DFT results

| Compound | Symmetry | System | Functional | V/N [Å³/atom] | experiment |
|---|---|---|---|---|---|
| ordered Sc0.25Ga0.25Al0.5N | P3m1, trigonal | -1% uniaxial strain along [0001] | MACE-MPA-0 (machine-learned potential) | 11.8 | - |
| CuAgO2 | Pmmm, orthorhombic | - | DFT (LDA) | 12.1 | CuAgO2 (R-3m): volume = 12.39 Å³/atom (diffraction) |
| BiCoS | Pmn21, orthorhombic | - | PET-OMat-S (machine-learned potential) | 18.4 | - |
| ordered Nb0.5Ta0.5W0.5Mo0.5 | Cmm2, orthorhombic | - | DFT-HSE06 | 16.6 | - |